{"compound": "cubic GaAs", "method": "GFN1-xTB (tight binding)", "Hill shear modulus [GPa]": 28.90, "aggregate Young's modulus Y (VRH) [GPa]": 73.97, "elastic stiffness coefficient c11 [GPa]": 83.31, "elastic stiffness coefficient c12 [GPa]": 42.30, "elastic stiffness coefficient c44 [GPa]": 36.37, "isotropic Poisson ratio (VRH)": 0.280, "experiment": "shear modulus 46.6 GPa, Young's modulus 124 GPa, C11 118.8 GPa (zinc blende), C12 53.5 GPa (zincblende), C44 59.4 GPa (zincblende, single crystal, pure), Poisson's ratio 0.24"}
{"compound": "CdSnHg2Te4", "space_group": "#47", "method": "PET-MAD-S 1.6 (machine-learned potential)", "Hill shear modulus [GPa]": 19.22, "aggregate Young's modulus Y (VRH) [GPa]": 50.86, "isotropic Poisson ratio (VRH)": 0.323, "longitudinal wave speed c_L in a polycrystal [km/s]": 3.010, "shear sound speed (polycrystalline) [km/s]": 1.540, "Debye temperature Θ_D from the average sound velocity [K]": 166.7}
{"compound": "MgCdSn2O6", "space_group": "#146", "method": "SevenNet-l3i5+D3(BJ) (machine-learned potential)", "Hill shear modulus [GPa]": 58.21, "aggregate Young's modulus Y (VRH) [GPa]": 153.3, "elastic stiffness coefficient c11 [GPa]": 261.9, "elastic stiffness coefficient c12 [GPa]": 128.7, "elastic stiffness coefficient c13 [GPa]": 82.09, "elastic stiffness coefficient c33 [GPa]": 181.5}
{"compound": "anatase-type IrO2", "method": "MACE-MPA-0 (machine-learned potential)", "Hill shear modulus [GPa]": 38.78, "aggregate Young's modulus Y (VRH) [GPa]": 108.2, "ΔE relative to the rutile structure [meV/atom]": 247.6, "isotropic Poisson ratio (VRH)": 0.395, "longitudinal wave speed c_L in a polycrystal [km/s]": 4.805, "shear sound speed (polycrystalline) [km/s]": 2.004}
{"compound": "Sr2VSbO6", "space_group": "P4/mmm", "method": "PET-OMat-S (machine-learned potential)", "Hill shear modulus [GPa]": 66.11, "aggregate Young's modulus Y (VRH) [GPa]": 172.0, "elastic stiffness coefficient c11 [GPa]": 248.7, "elastic stiffness coefficient c12 [GPa]": 97.42, "elastic stiffness coefficient c13 [GPa]": 75.29, "elastic stiffness coefficient c33 [GPa]": 304.6}
{"compound": "Ta7W", "space_group": "#229", "method": "MACE-MPA-0 (machine-learned potential)", "Hill shear modulus [GPa]": 45.70, "aggregate Young's modulus Y (VRH) [GPa]": 128.4, "elastic stiffness coefficient c11 [GPa]": 295.1, "elastic stiffness coefficient c12 [GPa]": 187.6, "elastic stiffness coefficient c44 [GPa]": 41.00}
{"compound": "Li2TaNbO6", "space_group": "#148", "method": "SevenNet-l3i5+D3(BJ) (machine-learned potential)", "Hill shear modulus [GPa]": 82.42, "aggregate Young's modulus Y (VRH) [GPa]": 207.2, "elastic stiffness coefficient c11 [GPa]": 246.6, "elastic stiffness coefficient c12 [GPa]": 64.00, "elastic stiffness coefficient c13 [GPa]": 103.5, "elastic stiffness coefficient c33 [GPa]": 246.9}
{"compound": "As2Te3", "space_group": "C2/m", "method": "PBE+D3(BJ)", "Hill shear modulus [GPa]": 25.68, "aggregate Young's modulus Y (VRH) [GPa]": 61.92, "isotropic Poisson ratio (VRH)": 0.205}
{"compound": "wurtzite BP", "method": "PBE", "Hill shear modulus [GPa]": 162.8, "aggregate Young's modulus Y (VRH) [GPa]": 365.8, "elastic stiffness coefficient c11 [GPa]": 402.0, "elastic stiffness coefficient c12 [GPa]": 56.33, "elastic stiffness coefficient c13 [GPa]": 22.26, "experiment": "BP (F-43m): shear modulus 136 GPa, Young's modulus 324 GPa"}
{"compound": "ilmenite-type MnCoO3", "method": "PBE", "Hill shear modulus [GPa]": 52.35, "aggregate Young's modulus Y (VRH) [GPa]": 143.4, "elastic stiffness coefficient c11 [GPa]": 307.2, "elastic stiffness coefficient c12 [GPa]": 122.8, "elastic stiffness coefficient c13 [GPa]": 129.6, "elastic stiffness coefficient c33 [GPa]": 276.3}
{"compound": "Be5Hf", "space_group": "#191", "method": "PET-OMAD-S (machine-learned potential)", "Hill shear modulus [GPa]": 103.7, "aggregate Young's modulus Y (VRH) [GPa]": 240.5, "elastic stiffness coefficient c11 [GPa]": 226.2, "elastic stiffness coefficient c12 [GPa]": 85.13, "elastic stiffness coefficient c13 [GPa]": 45.34, "elastic stiffness coefficient c33 [GPa]": 256.7}
{"compound": "Na8GaNbO8", "space_group": "C2/m", "method": "SevenNet-l3i5 (machine-learned potential)", "Hill shear modulus [GPa]": 13.79, "aggregate Young's modulus Y (VRH) [GPa]": 37.25, "isotropic Poisson ratio (VRH)": 0.350, "longitudinal wave speed c_L in a polycrystal [km/s]": 4.611, "shear sound speed (polycrystalline) [km/s]": 2.215, "Debye temperature Θ_D from the average sound velocity [K]": 296.9}